DFT results

1. Hf2ZrCN2 (I4/mmm, No. 139), biaxial ε_∥ = -0.8%, (001) plane: PET-MAD-S 1.6 (machine-learned potential) volume 12.0 Å³ per atom
2. AgCuBr2 (P3m1, No. 156): SevenNet-l3i5+D3(BJ) (machine-learned potential) volume 25.5 Å³ per atom
3. Zn3PAs (Cmme, No. 67), pressure: 8 GPa: GGA-PBEsol volume 17.2 Å³ per atom
4. Mg10AlAs (Amm2, No. 38), +2.4% uniaxial deformation along [010]: MACE-MPA-0 (machine-learned potential) volume 21.8 Å³ per atom
5. ZrTaSiGe (Pmm2), +0.5% biaxial strain in the (010) plane: PET-OMat-S (machine-learned potential) volume 17.7 Å³ per atom
6. Mo2Ti2Si3Ge (Pm, No. 6): GGA-PBEsol volume 14.8 Å³ per atom
7. 2H delafossite AgInO2, biaxial ε_∥ = -1%, (0001) plane: GGA-PBE volume 15.1 Å³ per atom; vs lab value: unstrained AgInO2 (R-3m): volume 14.63 Å³/atom (diffraction)
8. AuSbS2 (P3m1), at 0.5 GPa: PW91 volume 26.5 Å³ per atom
9. cubic TiC: MS2 volume 10.1 Å³ per atom; vs lab value: volume 10.13 Å³/atom (diffraction)
10. Ca2SiN2Cl2 (C2/m, No. 12), pressure: 2 GPa: GGA-PBE volume 19.4 Å³ per atom
11. LuScSi2O7 (C2), at 4 GPa: r²SCAN volume 11.7 Å³ per atom
12. YOs3AlSi (P63/mmc, No. 194): GGA-PBE volume 16.8 Å³ per atom
13. Cu4Ag2GaSn (Amm2, No. 38), biaxial ε_∥ = -2%, (010) plane: GGA-PBEsol volume 14.4 Å³ per atom
14. HfZrO4 (Pban, No. 50): GGA-PBE volume 11.4 Å³ per atom
15. Li8SiGeO8 (Amm2, No. 38), -1.6% uniaxial deformation along [010]: PET-OMAD-S (machine-learned potential) volume 9.2 Å³ per atom
16. CuBiO2 (P4mm, No. 99), pressure: 4 GPa: GGA-PBE volume 14.3 Å³ per atom
17. Nb2Se5 (I4/mmm, No. 139), pressure: 1 GPa: GFN1-xTB (tight binding) (remark: doubtful: it relaxed to a cell whose proportions differ from the given one's by over 8%) volume 36.6 Å³ per atom
18. NaAlNBr (R3m, No. 160), pressure: 2 GPa: GGA-PBEsol volume 21.2 Å³ per atom
19. B-Ta2O5, pressure: 2 GPa: GGA-PBEsol volume 11.8 Å³ per atom; vs lab value: Ta2O5 (Pmmm) at ambient pressure: volume 12.73 Å³/atom (diffraction)
20. Li4H4SeSO10 (P1, No. 1), +0.5% uniaxial deformation along [100]: PET-MAD-S 1.6 (machine-learned potential) volume 10.7 Å³ per atom
21. cubic GaP: PBE+D3 volume 20.8 Å³ per atom; vs lab value: volume 20.24 Å³/atom (diffraction)
22. ReNiP (Pnma, No. 62): PET-OMat-S (machine-learned potential) volume 12.1 Å³ per atom
23. WZrS2Te2 (Pm, No. 6), +1.6% uniaxial deformation along [010]: PBE+D3(BJ) volume 23.6 Å³ per atom
24. brucite-type H2CoO2: optB88-vdW volume 7.7 Å³ per atom
25. HfZr2TiO8 (Cmm2, No. 35), biaxial ε_∥ = -3%, (001) plane: GGA-PBEsol volume 11.6 Å³ per atom
26. CuIn (R-3m, No. 166): r²SCAN volume 17.8 Å³ per atom
27. Pb2BiNbO6 (Amm2, No. 38): GGA-PBE (remark: doubtful) volume 18.1 Å³ per atom
28. ZnIn2Se4 (Aem2): PET-OMAD-S+D3(BJ) (machine-learned potential) volume 25.1 Å³ per atom; vs lab value: ZnIn2Se4 (I-4): volume 26.60 Å³/atom (diffraction)
29. Mg4Ta2S9 (P-3c1, No. 165): TPSS volume 20.2 Å³ per atom
30. K2PdC2 (P-3m1, No. 164), +1.2% uniaxial deformation along [0001]: GGA-PBE volume 24.6 Å³ per atom
31. CdAl2GeO6 (R3, No. 146): PET-MAD-S 1.6+D3(BJ) (machine-learned potential) volume 9.6 Å³ per atom
32. TaMoCo6 (P-6m2, No. 187): PET-OMat-S (machine-learned potential) volume 11.7 Å³ per atom